Computed values

Cu2ZnSnS4 (space group I-4), +0.8% biaxial strain in the (001) plane | MACE-MPA-0 (machine-learned potential) | volume per atom 20.5 Å^3/atom; vs expt.: unstrained Cu2ZnSnS4 (I-4): volume 20.02 Å³/atom (293 K, diffraction)
Al4GaIn2P7 (space group No. 44), (001) in-plane biaxial strain of +1% | PBE | volume per atom 22.5 Å^3/atom
Mo3Pd (space group Pm-3m) | SCAN | volume per atom 15.2 Å^3/atom
brookite TiO2 (space group Pbca), +1.5% biaxial strain in the (100) plane | rigid-ion Morse (force field) | volume per atom 11.0 Å^3/atom; vs expt.: unstrained TiO2 (Pbca): volume 10.72 Å³/atom (diffraction)
Ti2SiN4 (space group No. 122) | PBE | volume per atom 11.0 Å^3/atom
TaZrSiGe (space group No. 25), at a pressure of 16 GPa | PET-OMAD-S (machine-learned potential) | volume per atom 15.5 Å^3/atom
TiSrO3 (space group No. 99) | MACE-MPA-0 (machine-learned potential) | volume per atom 12.3 Å^3/atom; vs expt.: TiSrO3 (Pm-3m): volume 11.85 Å³/atom (diffraction)
Ru3Mo (space group No. 44), +1.5% axial strain in the [001] direction | PBEsol | volume per atom 13.9 Å^3/atom
ZnMgO2 (space group No. 15) | LDA | volume per atom 9.2 Å^3/atom
Cd2Y2KCsN4 (space group No. 121), (001) in-plane biaxial strain of +0.8% | PBEsol | volume per atom 23.4 Å^3/atom
MoW2TaSe8 (space group No. 156) | GFN1-xTB (tight binding) | volume per atom 19.0 Å^3/atom
TaPb2LaO6 (space group No. 146), ordered, space group R3, 59% unlike pairs | PBE | volume per atom 16.0 Å^3/atom
K2TeBrF6 (space group No. 225), at a pressure of 4 GPa | r2SCAN | volume per atom 20.2 Å^3/atom
SnCuAg2 (space group No. 187), at a pressure of 4 GPa | PET-MAD-S 1.6 (machine-learned potential) | volume per atom 17.3 Å^3/atom
wurtzite AlAs (space group No. 186) | r2SCAN | volume per atom 22.9 Å^3/atom; vs expt.: AlAs (F-43m): volume 22.67 Å³/atom (diffraction)
SiGe (space group P63/mmc) | GFN1-xTB (tight binding) | volume per atom 18.6 Å^3/atom
Ti3HfO8 (space group No. 44) | SevenNet-l3i5 (machine-learned potential) | volume per atom 11.2 Å^3/atom
Ca2TiMnO6 (space group P4/mmm) | PET-OMat-S (machine-learned potential) (remark: not the ground state) | volume per atom 11.4 Å^3/atom
CSi7 (space group P-4m2) | SevenNet-0 (machine-learned potential) | volume per atom 17.2 Å^3/atom
α-GaLiO2, -1% axial strain in the [0001] direction | PET-OMat-S (machine-learned potential) | volume per atom 9.1 Å^3/atom; vs expt.: unstrained GaLiO2 (Pna21): volume 10.75 Å³/atom (diffraction)
half-Heusler SnPtTi | PET-OMat-S (machine-learned potential) | volume per atom 20.2 Å^3/atom; vs expt.: volume 19.48 Å³/atom (diffraction)
SnPb4Si (space group P3m1) | optB88-vdW | volume per atom 39.0 Å^3/atom
RuHfSn2O6 (space group No. 225) | MACE-MPA-0 (machine-learned potential) | volume per atom 13.4 Å^3/atom
Ge7Si (space group No. 156), -2.25% axial strain in the [11-20] direction | r2SCAN | volume per atom 22.2 Å^3/atom
TiSnPb2O6 (space group No. 160), (0001) in-plane biaxial strain of +1% | PBE | volume per atom 13.7 Å^3/atom
zinc-blende GeC | r2SCAN | volume per atom 11.9 Å^3/atom
Cu3Au-type Pt3Ni, (110) in-plane biaxial strain of -3.6% | MACE-MPA-0 (machine-learned potential) | volume per atom 14.3 Å^3/atom
WGeSi (space group No. 63), (010) in-plane biaxial strain of -1% | PBEsol | volume per atom 13.9 Å^3/atom
CuAl2B6 (space group R-3m) | r2SCAN | volume per atom 8.4 Å^3/atom
Ti3Mo3Al2C4 (space group P-3m1) | LDA | volume per atom 11.9 Å^3/atom
WTaS2Se2 (space group No. 156) | r2SCAN+rVV10 | volume per atom 20.1 Å^3/atom
MgCdHg3Se5 (space group Imm2) | PET-OMat-S (machine-learned potential) | volume per atom 29.8 Å^3/atom